Calculated properties

## InAl5P3Sb3 [P3m1]
DFT (PBEsol) results
atomic volume: 25.3 A^3/atom

## AlGaP2O8 [C2]
r2SCAN+rVV10 results
atomic volume: 13.4 A^3/atom

## Hf6N2O [P-31m], at 5 GPa
DFT (PBEsol) results
lowest optical phonon frequency at Γ (imaginary shown as negative): 100.8 1/cm

## NaHF2 [Pnnm]
DFT (r2SCAN) results
relative permittivity εr (electronic contribution, averaged over directions): 1.740
orientationally averaged refractive index in the long-wavelength limit: 1.319
observed: NaHF2 (R-3m): refractive index = 1.331 (at 589 nm, greatest principal value)

## TiIrCu4 [F-43m]
PET-MAD-S 1.6 (machine-learned potential) results
longitudinal sound speed in the polycrystalline material: 5.237 km/s
polycrystalline transverse sound velocity: 2.833 km/s
Debye temperature ΘD from the average sound velocity: 406.1 K

## Pr2Mn4Si3Ge [Amm2]
PBEsol+SOC results
maximum absolute m_orb over all atomic sites: 1.466 Bohr magnetons

## SrGeSb2O8 [C2/m]
DFT (r2SCAN) results
atomic volume: 14.3 A^3/atom

## BaSrLuAsO6 [F-43m]
MACE-MPA-0 (machine-learned potential) results
isotropic shear modulus μ (Hill approximation): 87.27 GPa
E_VRH: 217.2 GPa
largest normal-mode wavenumber at the simulation cell's Brillouin-zone center: 720.4 1/cm
νH: 0.245
longitudinal sound speed in the polycrystalline material: 6.032 km/s
polycrystalline transverse sound velocity: 3.507 km/s

## MgLaGe2 [P4/mmm]
DFT (r2SCAN) results
remark: without LO-TO splitting
ω_max(Γ): 212 1/cm

## ScSi2 [Cmcm]
rev-vdW-DF2 results
atomic volume: 16.8 A^3/atom
observed: ScSi2 (P6/mmm): volume = 15.02 Å³/atom (diffraction)

## chalcopyrite BeGeN2
TPSS results
theoretical smallest direct gap: 3.091 eV
observed: BeGeN2 (Pmc21): band gap = 4.9 eV (powder, diffuse reflectance)

## Al3GaS4Se2 [Cm]
vdW-DF3-opt1 results
ΔEf: -0.99 eV/atom

## NaLaScNbO6 [R3]
GW (G₀W₀@HSE06) results
theoretical band gap Eg: 6.26 eV

## ScSb2Se3SBr [Cm]
DFT (PBEsol) results
CBM effective mass: 0.28 m₀

## InGa2Al2As5 [Imm2]
PBE0 results
theoretical smallest direct gap: 2.228 eV

## Sr2AuP [R3m]
WC results
total-energy difference E − E_Fm-3m: 138.9 meV atom⁻¹

## Al4S4TeSe [Cm], -1.5% biaxial strain in the (100) plane
HSE06+D3(BJ) results
atomic volume: 20.6 A^3/atom

## L10 CoPt [P4/mmm], +2.4% uniaxial strain along [110]
MACE-MPA-0 (machine-learned potential) results
strain energy per atom: 5.092 meV atom⁻¹
uniaxial stress σ (positive in tension): 5.100 GPa

## CaAs2O6 [C2/m]
optPBE-vdW results
harmonic mean of the directional hole effective masses: 2.183 m₀
isotropic shear modulus μ (Hill approximation): 25.83 GPa
E_VRH: 64.21 GPa
νH: 0.243
longitudinal sound speed in the polycrystalline material: 4.647 km/s

## In2AlGaS4 [P1], on the lattice of In2AlGaSe4
DFT (r2SCAN) results
remark: doubtful: this method may have relaxed the cell to another structure than the given one
relative permittivity εr (electronic contribution, averaged over directions): 6.409

## La2AgGa3 [P3m1]
DFT (PBEsol) results
ΔEf: -0.58 eV/atom

## CsKH2I4 [I422], at 1 GPa
hybrid DFT (HSE06) results
remark: without LO-TO splitting
ω_max(Γ): 719 1/cm

## Ti4P5 [I4/m]
hybrid DFT (HSE06) results
theoretical band gap Eg: 0.00 eV

## MgV2S6 [C2/m]
DFT (r2SCAN) results
remark: doubtful
relative permittivity εr (electronic contribution, averaged over directions): 9.058
orientationally averaged refractive index in the long-wavelength limit: 3.010

## IrCo3Al4 [P4/mmm]
PET-OMat-S (machine-learned potential) results
remark: without LO-TO splitting
ω_max(Γ): 421 1/cm

## ScAg2InO4 [P-3m1]
DFT (PBEsol) results
remark: doubtful
lattice thermal conductivity κ⊥ (normal to c) at room temperature: 14.06 W/mK

## Au2GeTe3 [Cmc21]
HSE06+D3(BJ) results
remark: doubtful: the cells may differ in a second way, such as a distortion that only some of them made, so their differences needn't come from the stated change; without LO-TO splitting
ω_max(Γ): 245 1/cm

## BaHSCl [P63mc]
MS0 results
atomic volume: 27.1 A^3/atom

## BaMgGa3 [I-4m2]
r2SCAN+rVV10 results
atomic volume: 23.3 A^3/atom

## Sc4HfRu [P4/mmm]
r2SCAN+rVV10 results
ΔEf: -0.22 eV/atom

## LiTaSe2 [P-6m2]
hybrid DFT (HSE06) results
theoretical band gap Eg: 0.95 eV

## Co2NiSn4 [R-3m], on the lattice of Co2AgSn4
MACE-MPA-0 (machine-learned potential) results
remark: without LO-TO splitting
ω_max(Γ): 174 1/cm